Cu4Ag3O8 [P-1, no. 2]
functional: DFT (r2SCAN)
bulk modulus: 71 GPa

NiAs-type manganese monoantimonide
functional: DFT (r2SCAN)
bulk modulus: 54 GPa

Mg6Li3Sb3N2 [P-3m1, no. 164]
functional: r²SCAN+rVV10
bulk modulus: 44 GPa

dithallium triselenide (Tl2Se3) [R-3m, no. 166]
functional: r²SCAN+rVV10
bulk modulus: 46 GPa

AuCu4Pd5Ni2 [P4/mmm, no. 123]
functional: DFT (PBEsol)
bulk modulus: 190 GPa

Ni9ZrHf2 [R-3m, no. 166]
functional: DFT (r2SCAN)
bulk modulus: 196 GPa

Sc2Nb3V2Mn8 [I-4]
functional: DFT (r2SCAN)
bulk modulus: 78 GPa

hexagonal La2O3 [P-3m1]
functional: DFT (r2SCAN)
bulk modulus: 122 GPa
measured: bulk modulus 102 GPa (powder, high-pressure X-ray diffraction)

Sn4CoLa2 [Amm2, no. 38]
functional: DFT (r2SCAN)
bulk modulus: 59 GPa

FeLi2F4 [Cmmm, no. 65]
functional: r²SCAN+U
bulk modulus: 85 GPa

BiFe3Ta3Sb2 [P3m1, no. 156]
functional: DFT (PBEsol)
bulk modulus: 184 GPa

FeTlCs2F6 [Fm-3m, no. 225]
functional: r²SCAN+U
bulk modulus: 41 GPa